Simulation summary

formula	space group	case	method	remark	result	experimental value
Ba2Pd2Ag	C2/c, monoclinic	cell parameters taken from Sr2Pd2Ag	DFT (PBEsol)	-	mean NN distance 2.869 Å; mean distance d_avg of the 15 nearest atoms from the Ba site 3.438 Å	-
VCo2Pb	Fm-3m, cubic	-	hybrid DFT (HSE06)	doubtful: the cell isn't fully relaxed	lowest zone-center optical phonon frequency (negative if imaginary) -204.9 1/cm	-
CuInSeS	Cc, monoclinic	ordered P1 structure with 67% unlike-atom pairs	hybrid DFT (HSE06)	-	calculated band-gap energy 1.03 eV	CuInSeS (alloy, I-42d): band gap 1.2 eV
V4Si2CN	P-3m1, trigonal	-	DFT (r2SCAN)	-	elastic stiffness coefficient c33 353.6 GPa; elastic stiffness coefficient c44 185.9 GPa; isotropic Poisson ratio (VRH) 0.280; longitudinal wave velocity of the polycrystalline aggregate 8.336 km s⁻¹; S-wave velocity of the polycrystalline material 4.609 km s⁻¹; θD from elastic constants 685.2 K	-
AuCuS	Cmcm, orthorhombic	-	DFT (r2SCAN)	-	a-axis length 3.941 Å; length of lattice vector b 6.996 Å; cell length c 8.069 Å; density 8.735 g/cm3; mean NN distance 2.313 Å	-
RuIr2Co2	P-3m1, trigonal	parallel spins	DFT (PBEsol)	-	total magnetic moment per atom 0.65 μB per atom	-
BaPtGe2	R-3m	on the lattice of BaNiGe2	DFT (r2SCAN)	-	density of states N(E) averaged over approximately EF ± 0.2 eV 0.371 states/eV per atom; average Fermi velocity 6.898 10⁵ m/s	-
CuAu-ordered copper indium sulfide	-	ε_biax = -0.8% in the (001) plane	r2SCAN+D3(BJ)	-	strain-induced change in total energy 0.784 meV atom⁻¹; avg. in-plane stress (+ = tension) -0.642 GPa	-
TaAg5	P-62m	-	EAM (force field)	-	compression modulus 99 GPa	-
Y2SiSe	R-3m, rhombohedral	-	hybrid DFT (HSE06)	-	calculated band-gap energy 0.00 eV	-
Mn2Fe3Co2Pt	C2/m, monoclinic	-	vdW-DF2	doubtful: it includes the strain energy of another functional's geometry	E_f 0.07 eV per atom	-
Si5C3	P-4m2, tetragonal	3 GPa	hybrid DFT (HSE06)	-	calculated band-gap energy 0.00 eV	-
BeAg2F4	I-42m	-	SCAN	-	V/N 13.6 Å³/atom	-
Au4B	R-3m, rhombohedral	-	SCAN+rVV10	-	density of states N(E) averaged over approximately EF ± 0.2 eV 0.321 states/eV per atom	-
Mg2Pb3Se3S2	Imm2, orthorhombic	uniaxial [100] strain of -1.5%	hybrid DFT (HSE06)	-	calculated direct gap Eg,dir 1.351 eV; strain-induced change in total energy 1.436 meV atom⁻¹; applied uniaxial stress (σ > 0 for tension) -1.210 GPa	-
fcc copper	-	-	DFT (PBEsol)	-	V/N 11.4 Å³/atom	volume 11.58 Å³/atom (diffraction)
Ag3PS4 (silver thiophosphate)	I-42m, tetragonal	-	PET-OMat-S (machine-learned potential)	-	G_Hill 14.58 GPa; Young's modulus (Voigt–Reuss–Hill average) 40.03 GPa; elastic stiffness coefficient c11 68.14 GPa; elastic stiffness coefficient c12 46.82 GPa; elastic stiffness coefficient c13 44.68 GPa; elastic stiffness coefficient c33 65.11 GPa	-
LaIr3Ni2	P6/mmm, hexagonal	-	DFT (r2SCAN)	-	elastic stiffness coefficient c33 356.1 GPa; elastic stiffness coefficient c44 95.18 GPa; isotropic Poisson ratio (VRH) 0.318; longitudinal wave velocity of the polycrystalline aggregate 4.838 km s⁻¹; S-wave velocity of the polycrystalline material 2.498 km s⁻¹; θD from elastic constants 328.7 K	-
BaPdZn3	Pm-3m, cubic	4 GPa	DFT (r2SCAN)	-	V/N 22.1 Å³/atom	-
BaPbHf2O6	Pmm2, orthorhombic	-	DFT (r2SCAN)	-	density 9.256 g/cm3; mean NN distance 2.185 Å; a-axis length 4.149 Å; length of lattice vector b 8.288 Å; cell length c 4.160 Å; mean distance d_avg of the 6 nearest atoms from the Hf site 2.079 Å	-
Sr3Cu2Zn2As4	P-3m1, trigonal	+2.4% equibiaxial strain in (0001), other strain components zero	hybrid DFT (HSE06)	doubtful	calculated band-gap energy 0.37 eV	-
WNi5PtCu5	Cm, monoclinic	5 GPa	DFT (r2SCAN)	-	calculated band-gap energy 0.00 eV	-
wurtzite InP	P63mc	-	PET-OMat-S+D3(BJ) (machine-learned potential)	-	V/N 25.6 Å³/atom	InP (F-43m): volume 25.41 Å³/atom (diffraction)
UNi2P2O10	P-1, triclinic	-	DFT (r2SCAN)	-	E_f -2.37 eV per atom	-